First-principles data

Compound; Symmetry; Case; Theory; Remark; Result; experiment
Ir3Zn7; C2/m; -; TASK; -; mean density of states in a window of roughly ±0.2 eV centred on EF 0.252 states/eV per atom; -
YNi6Ge6; P6/mmm; (10-11) surface, 11.5 Å film; hybrid DFT (HSE06); -; work function Φ 4.75 eV; -
AlCuV; P4/nmm, No. 129; -; DFT-PBEsol; -; incompressibility 152 GPa; -
D022 Al₃V; -; Re_{V} center, 1 of 9 replaced; DFT-PBEsol; -; ΔE_sub 0.56 eV; -
K2SrSnBr6; R3; neutral Br vacancy (site 1 of 2), 30-atom cell; DFT (r2SCAN); -; "net spin magnetisation per cell 1 Bohr magnetons; largest on-site spin moment 0.365 Bohr magnetons"; -
Nb₃Ta₂C₄; C2/m, No. 12; neutral Ta_{Nb} center (6-fold site), supercell of 27 atoms; DFT (r2SCAN); -; "average outward relaxation of the first-neighbor shell around the defect -0.012 Å; max. displacement of host atoms 0.012 Å"; -
MnGdGe₂O₇; Cmme, No. 67; F_{O} center (next to 2 Ge), 1 of 28 replaced; hybrid DFT (HSE06); -; "calculated largest energy gap near the Fermi level 2.636 eV; calculated HOMO-LUMO energy gap ΔEHL 0.236 eV; net spin magnetisation per cell 45 Bohr magnetons; largest on-site spin moment 6.938 Bohr magnetons"; -
HfGe₅N₈; R-3m, No. 166; P_{N} center (next to 4 Ge), 1 of 16 replaced; optPBE-vdW; doubtful: it includes the strain energy of another functional's geometry; ΔE_sub 1.82 eV; -
UH₂O₄; Cmce, No. 64; -; hybrid DFT (HSE06); -; "calculated largest energy gap near the Fermi level 3.811 eV; calculated HOMO-LUMO energy gap ΔEHL 3.811 eV"; -
YCaO₂Cl; C2/m, No. 12; (010)-oriented surface, t_film = 5.9 Å; HISS; -; CBM depth below vacuum 1.20 eV; -
KAsF₆; C2/m, No. 12; -; DFT (r2SCAN); -; cell volume per atom 15.0 A^3/atom; KAsF6 (R-3): volume = 14.17 Å³/atom (291 K, diffraction)
AgNa₂PO₄; I-42m, No. 121; neutral Na_{Ag} center, 32-atom cell, μi = μi(pure element); DFT-PBEsol; -; formation energy E_f -2.99 eV; -
MgZrO3; R-3; (10-11) surface, 8.8 Å film; DFT (LDA); -; IP 6.68 eV; -
Ag3VF8; C222; neutral Ag vacancy (2-fold site), 36-atom cell; DFT (r2SCAN); -; "mean density of states in a window of roughly ±0.4 eV centred on EF 0.353 states/eV per atom; spin polarisation near the Fermi level -51.09 %; net spin magnetisation per cell 1 Bohr magnetons; largest on-site spin moment 0.180 Bohr magnetons"; -
Al₃Pd₄Hf; R-3m, No. 166; Ta_{Hf} center, 1 of 4 replaced; optB88-vdW; doubtful: it includes the strain energy of another functional's geometry; ΔE_sub 1.45 eV; -
Zn₄AuPt₃; P4/mmm, No. 123; (110)-oriented surface, t_film = 10.1 Å; hybrid DFT (HSE06); doubtful; mean density of states in a window of roughly ±0.2 eV centred on EF 0.300 states/eV per atom; -